{"compound": "WBiI", "space_group": "P-6m2", "system": "external pressure of 4 GPa", "method": "rev-vdW-DF2", "density of states within about 0.2 eV of the Fermi level [states/eV per atom]": 0.873}
{"compound": "Mg2FeO6", "system": "free-standing 2D crystal", "method": "vdW-DF-cx", "remark": "doubtful: the run may have ended in a false, metastable or unconverged electronic or spin state", "density of states within about 0.2 eV of the Fermi level [states/eV per atom]": 1.444, "spin polarisation near the Fermi level [%]": 3.54, "largest spin moment on one atom [μB]": 2.226}
{"compound": "TiWZn6", "space_group": "P4/mmm", "system": "(001) plane strained biaxially by +3%, remaining dimensions unchanged", "method": "vdW-DF2", "density of states within about 0.2 eV of the Fermi level [states/eV per atom]": 0.447, "energy relative to the unstrained cell [meV/atom]": 15.42, "mean in-plane stress, positive in tension [GPa]": 5.986}
{"compound": "Fe4Pd", "space_group": "I4/mmm", "method": "DFT-PBE", "density of states within about 0.2 eV of the Fermi level [states/eV per atom]": 0.961, "spin polarisation near the Fermi level [%]": -65.98, "largest spin moment on one atom [μB]": 2.850}
{"compound": "SbIn2Bi3", "space_group": "P-6m2", "method": "DFT (r2SCAN)", "remark": "doubtful: the k-mesh, or the interpolation on it, may be too coarse", "density of states within about 0.2 eV of the Fermi level [states/eV per atom]": 0.561}
{"compound": "TaSiC2", "space_group": "P63mc", "method": "LAK", "density of states within about 0.2 eV of the Fermi level [states/eV per atom]": 0.306}
{"compound": "Ni3Pt", "space_group": "Pm-3m", "system": "with the lattice vectors of Ni3Fe", "method": "WC", "density of states within about 0.2 eV of the Fermi level [states/eV per atom]": 1.624, "spin polarisation near the Fermi level [%]": -54.41, "largest spin moment on one atom [μB]": 0.587}
{"compound": "WSn2Se6", "space_group": "C2/m", "method": "rev-vdW-DF2", "density of states within about 0.2 eV of the Fermi level [states/eV per atom]": 0.524}
{"compound": "MgRuO3", "space_group": "R-3", "method": "DFT-PBEsol", "remark": "doubtful: the run may have ended in a false, metastable or unconverged electronic or spin state", "density of states within about 0.2 eV of the Fermi level [states/eV per atom]": 0.871, "largest spin moment on one atom [μB]": 0.027}
{"compound": "ordered Mg0.5Zn0.5S", "space_group": "P4/mmm", "method": "revTPSS", "density of states within about 0.2 eV of the Fermi level [states/eV per atom]": 0.115}
{"compound": "gamma-TiCu", "space_group": "P4/nmm", "system": "external pressure of 5 GPa", "method": "PW91", "density of states within about 0.2 eV of the Fermi level [states/eV per atom]": 0.579, "mean Fermi velocity [10⁵ m/s]": 3.951}
{"compound": "B2 MnV", "method": "DFT (LDA)", "density of states within about 0.2 eV of the Fermi level [states/eV per atom]": 0.350, "mean Fermi velocity [10⁵ m/s]": 5.430, "shear modulus (Hill average) [GPa]": 130.1, "Young's modulus (Hill average) [GPa]": 338.9, "elastic constant C11 [GPa]": 558.3, "elastic constant C12 [GPa]": 150.5}
{"compound": "gamma′-Ni3Al", "space_group": "Pm-3m", "system": "+0.8% uniaxial strain parallel to [001]", "expt.": "unstrained Ni3Al (cubic Cu3Au type (L1_2), Pm-3m): ordered moment = 0.075 μB (for Ni, magnetisation)", "method": "DFT-PBE", "density of states within about 0.2 eV of the Fermi level [states/eV per atom]": 0.879, "mean Fermi velocity [10⁵ m/s]": 2.402, "spin polarisation near the Fermi level [%]": -38.77, "largest spin moment on one atom [μB]": 0.247}
{"compound": "ThPtPb", "space_group": "P-62m", "method": "DFT-PBEsol", "density of states within about 0.2 eV of the Fermi level [states/eV per atom]": 0.703}
{"compound": "ScTaV2Re2", "space_group": "Imm2", "method": "DFT-PBE", "density of states within about 0.2 eV of the Fermi level [states/eV per atom]": 0.452}
{"compound": "hexagonal TiB2", "method": "DFT (LDA)", "density of states within about 0.2 eV of the Fermi level [states/eV per atom]": 0.142}